DFT results

In the lab, NaNO2 (Imm2) at ambient pressure shows a highest zone-centre phonon of 1327 cm⁻¹ (powder, Raman). According to DFT (PBEsol), ferroelectric sodium nitrite (at p = 10 GPa) (remark: without LO-TO splitting) has an ω_max(Γ) of 1383 cm^-1.
According to rVV10, AsAt3 in R-3 (remark: without LO-TO splitting) has an ω_max(Γ) of 162 cm^-1.
At the SevenNet-0 (machine-learned potential) level, TaNbVN3 in P-6 (remark: without LO-TO splitting) shows an ω_max(Γ) of 588 cm^-1.
According to DFT (PBEsol), In2NiCu in P4/mmm (remark: without LO-TO splitting) has an ω_max(Γ) of 172 cm^-1.
According to PET-MAD-S 1.6 (machine-learned potential), In2Al2PSb3 in P3m1 (same cell size and shape as In2Ga2PSb3) (remark: without LO-TO splitting) has an ω_max(Γ) of 407 cm^-1.
According to DFT (PBEsol), calcium peroxide in C2/c (remark: without LO-TO splitting) has an ω_max(Γ) of 888 cm^-1.
At the DFT (PBEsol) level, ordered Rb0.5K0.5O in C2/c (under uniaxial strain of +0.75% in the [001] direction) (remark: without LO-TO splitting) shows an ω_max(Γ) of 844 cm^-1.
According to r2SCAN meta-GGA, CuAgHgSnSe2Te2 in C2 (remark: without LO-TO splitting) has an ω_max(Γ) of 204 cm^-1.
According to DFT (PBEsol), NaCdIrH6 in F-43m (at p = 5 GPa) (remark: without LO-TO splitting) has an ω_max(Γ) of 2110 cm^-1.
At the DFT (PBEsol) level, CuGaCl4 in I-4 (remark: without LO-TO splitting) shows an ω_max(Γ) of 351 cm^-1.
According to r2SCAN meta-GGA, Pb3SnSe4 in R-3m (biaxially strained by -1% in the (0001) plane) (remark: without LO-TO splitting) has an ω_max(Γ) of 159 cm^-1.
At the DFT (PBEsol) level, Li4NBr in R-3m (remark: without LO-TO splitting) shows an ω_max(Γ) of 629 cm^-1.
Experiment gives BN (hexagonal, AA' stacking, P63/mmc) a highest zone-centre phonon of 1366 cm⁻¹ (Raman spectroscopy). At the DFT-LDA level, w-boron nitride (remark: without LO-TO splitting) shows an ω_max(Γ) of 1134 cm^-1.
At the HSEsol level, RhAg5 in P4/mmm (remark: without LO-TO splitting) shows an ω_max(Γ) of 190 cm^-1.
At the DFT (PBEsol) level, Y6InAgZn4 in I4/mmm (remark: without LO-TO splitting) shows an ω_max(Γ) of 175 cm^-1.
According to BLYP, VCu in Pm-3m (remark: without LO-TO splitting) has an ω_max(Γ) of 166 cm^-1.
At the DFT (PBEsol) level, AlBAs2 in P-4m2 (remark: without LO-TO splitting) shows an ω_max(Γ) of 621 cm^-1.
At the r2SCAN+rVV10 level, α-PbO in P4/nmm (-3% uniaxial strain along [001]) (remark: without LO-TO splitting) shows an ω_max(Γ) of 414 cm^-1.
At the SevenNet-0 (machine-learned potential) level, Ba2Rh2Si in R-3m (remark: without LO-TO splitting) shows an ω_max(Γ) of 313 cm^-1.
At the SOGGA level, SrSF in C2/m (remark: without LO-TO splitting) shows an ω_max(Γ) of 513 cm^-1.
According to HSE06 hybrid DFT, Cd4SSeTe2 in P-42m (remark: without LO-TO splitting) has an ω_max(Γ) of 237 cm^-1.
According to HSE06 hybrid DFT, Au2ZnSiS4 in Pmn2_1 (remark: without LO-TO splitting) has an ω_max(Γ) of 524 cm^-1.
According to MACE-MPA-0 (machine-learned potential), CaMnSn in P4/nmm (same cell size and shape as CaRhSn) (remark: without LO-TO splitting) has an ω_max(Γ) of 162 cm^-1.
According to DFT (PBEsol), W2IrPt in I4/mmm (remark: without LO-TO splitting) has an ω_max(Γ) of 198 cm^-1.
According to DFT (PBEsol), V4Cr in I4/m (remark: without LO-TO splitting) has an ω_max(Γ) of 283 cm^-1.
At the HSE06 hybrid DFT level, MnCo2Sn in Fm-3m (+3% biaxial strain in the (001) plane) (remark: doubtful; without LO-TO splitting) shows an ω_max(Γ) of 214 cm^-1.
At the r2SCAN meta-GGA level, ScYAlN3 in P-3m1 (remark: without LO-TO splitting) shows an ω_max(Γ) of 700 cm^-1.
According to r2SCAN meta-GGA, InB2NSb2 in Cm (remark: without LO-TO splitting) has an ω_max(Γ) of 943 cm^-1.
At the SOGGA level, RbCdBiBr3Cl3 in P1 (remark: without LO-TO splitting) shows an ω_max(Γ) of 228 cm^-1.
At the SevenNet-0 (machine-learned potential) level, Ta2PtAl3 in P3m1 (remark: doubtful: it relaxed to a cell whose proportions differ from the given one's by over 8%; without LO-TO splitting) shows an ω_max(Γ) of 380 cm^-1.
At the r2SCAN meta-GGA level, HgCd3STe3 in R3m (remark: without LO-TO splitting) shows an ω_max(Γ) of 262 cm^-1.
At the r2SCAN meta-GGA level, MnCoTe in F-43m (remark: without LO-TO splitting) shows an ω_max(Γ) of 240 cm^-1.